{"formula": "ordered Ge₀.₅Si₂.₅N₄", "sg": "No. 6", "case": "biaxial ε_∥ = +1.6%, (001) plane", "xc": "PBEsol", "V/N [Å^3/atom]": 11}
{"formula": "wurtzite InP", "sg": "P63mc", "case": "-0.8% uniaxial strain along [1-100]", "experimental value": "unstrained InP (F-43m): volume = 25.41 Å³/atom (diffraction)", "xc": "GFN1-xTB (tight binding)", "V/N [Å^3/atom]": 27}
{"formula": "InN", "sg": "F-43m", "experimental value": "InN (P63mc): volume = 15.39 Å³/atom (diffraction)", "xc": "PET-OMat-S (machine-learned potential)", "V/N [Å^3/atom]": 16}
{"formula": "Ge4SSe7", "sg": "C2", "xc": "PET-OMat-S+D3(BJ) (machine-learned potential)", "remark": "doubtful: it relaxed to a cell whose proportions differ from the given one's by over 8%", "V/N [Å^3/atom]": 26}
{"formula": "BeZnSeTe", "sg": "R3m", "xc": "PBEsol", "V/N [Å^3/atom]": 22}
{"formula": "Tl2Ga2Se3Te", "sg": "P3m1", "xc": "PBE+D3(BJ)", "V/N [Å^3/atom]": 29}
{"formula": "IrPt₂Te₆", "sg": "No. 12", "xc": "vdW-DF-C09", "V/N [Å^3/atom]": 25}
{"formula": "BAl₂PAs₂", "sg": "No. 44", "xc": "PBE", "V/N [Å^3/atom]": 19}
{"formula": "MnFeCo", "sg": "No. 42", "xc": "PBE", "V/N [Å^3/atom]": 11}
{"formula": "Li₂Cd₄PtNi", "sg": "No. 166", "xc": "PBE", "V/N [Å^3/atom]": 17}
{"formula": "NbTi₅O₁₂", "sg": "No. 12", "case": "biaxial ε_∥ = -1.6%, (001) plane", "xc": "PET-MAD-S 1.6 (machine-learned potential)", "V/N [Å^3/atom]": 10}
{"formula": "ordered Hg₀.₅Zn₀.₅S", "sg": "No. 156", "xc": "SevenNet-l3i5 (machine-learned potential)", "V/N [Å^3/atom]": 24}